First-principles data

PET-OMat-S (machine-learned potential) predicts that ordered Sn<sub>0.4</sub>Si<sub>0.2</sub>Ge<sub>0.4</sub> in R3m (under 4 GPa pressure) (remark: without LO-TO splitting) has a highest optical phonon frequency at Γ of 378 cm⁻¹.
r2SCAN gives In<sub>4</sub>NP<sub>2</sub>As in P-4m2 (remark: without LO-TO splitting) a highest optical phonon frequency at Γ of 404 cm⁻¹.
rVV10 predicts that Zr<sub>3</sub>SnSTe<sub>7</sub> in P3m1 (remark: without LO-TO splitting) has a highest optical phonon frequency at Γ of 251 cm⁻¹.
HSE06 predicts that SrS2 in Immm (on the lattice of BaS2) (remark: without LO-TO splitting) has a highest optical phonon frequency at Γ of 485 cm⁻¹. When SrS2 (C2/c) is measured, the highest zone-centre phonon is 474 cm⁻¹ (nanostructure, Raman).
rVV10 gives ordered In<sub>0.25</sub>Ga<sub>0.75</sub>Te<sub>0.75</sub>S<sub>0.25</sub> in P3m1 (ε<sub>biax</sub> = +2% in the (0001) plane) (remark: without LO-TO splitting) a highest optical phonon frequency at Γ of 262 cm⁻¹.
HSE06 predicts that AgPd<sub>2</sub>Sc in P4/mmm (remark: without LO-TO splitting) has a highest optical phonon frequency at Γ of 206 cm⁻¹.
LDA predicts that MgSnO<sub>3</sub> (magnesium metastannate) in P2<sub>1</sub>/m (-2.4% uniaxial strain parallel to [010]) (remark: without LO-TO splitting) has a highest optical phonon frequency at Γ of 722 cm⁻¹.
HSE06+D3(BJ) gives Hf<sub>2</sub>GeS<sub>4</sub>Se<sub>2</sub> in Cm (-0.5% uniaxial strain parallel to [010]) (remark: without LO-TO splitting) a highest optical phonon frequency at Γ of 370 cm⁻¹.
HSE06 predicts that Zn3Al in P-6m2 (remark: without LO-TO splitting) has a highest optical phonon frequency at Γ of 173 cm⁻¹.
r2SCAN predicts that Cu3Au-type Ir<sub>3</sub>Nb (+2% uniaxial strain parallel to [110]) (remark: without LO-TO splitting) has a highest optical phonon frequency at Γ of 173 cm⁻¹.
HSE06 gives Ti2ZnGe in I4/mmm (remark: without LO-TO splitting) a highest optical phonon frequency at Γ of 303 cm⁻¹.
r2SCAN predicts that GaIn<sub>2</sub>PSb<sub>2</sub> in P3m1 (cell parameters taken from In<sub>2</sub>GaAsSb<sub>2</sub>) (remark: without LO-TO splitting) has a highest optical phonon frequency at Γ of 302 cm⁻¹.
rigid-ion Morse (force field) predicts that Ni<sub>2</sub>GeO<sub>4</sub> (nickel germanate) in Fd-3m (under 4 GPa pressure) (remark: without LO-TO splitting) has a highest optical phonon frequency at Γ of 914 cm⁻¹.
PBEsol predicts that SrGaP in P4/nmm (remark: without LO-TO splitting) has a highest optical phonon frequency at Γ of 360 cm⁻¹.
PBEsol gives β-CuCNS in P6<sub>3</sub>mc (remark: without LO-TO splitting) a highest optical phonon frequency at Γ of 2197 cm⁻¹. Experimentally, CuCNS (3-layer polytype, R3m) has a highest zone-centre phonon of 2173 cm⁻¹ (powder, Raman).
HSE06 gives SnAgPdHf in F-43m (remark: without LO-TO splitting) a highest optical phonon frequency at Γ of 136 cm⁻¹.